* Mn<sub>13</sub>Tb<sub>10</sub>C<sub>18</sub> (I-43m, #217): DFT (r2SCAN) atomic volume 13 Å3/atom
* RhCu<sub>3</sub>F<sub>8</sub> (C222, #21): DFT (r2SCAN) atomic volume 13 Å3/atom
* GaK<sub>3</sub>S<sub>3</sub> (C2/m, #12): r2SCAN+rVV10 atomic volume 28 Å3/atom
* PuBa<sub>4</sub>Cl<sub>10</sub> (I4/m, #87): r2SCAN+rVV10 atomic volume 31 Å3/atom
* CuPdSr<sub>2</sub> (P2<sub>1</sub>/m, #11): DFT (r2SCAN) atomic volume 28 Å3/atom
* WNd<sub>2</sub>C<sub>2</sub> (P4<sub>2</sub>/mnm, #136): DFT (r2SCAN) atomic volume 18 Å3/atom
* TaCu<sub>2</sub>RbS<sub>4</sub> (Ama2, #40): DFT (r2SCAN) atomic volume 24 Å3/atom
* dipalladium silicide (P4/nmm, #129): DFT (r2SCAN) atomic volume 15 Å3/atom; vs experiment: Pd2Si (P-62m): volume = 13.94 Å³/atom (diffraction)